Calculated properties

[GGA-PBEsol] SrHfF6 (space group R-3m): atomic volume = 14.0 Å^3/atom [experimental value: SrHfF6 (P21/c): volume 15.94 Å³/atom (293 K, diffraction)]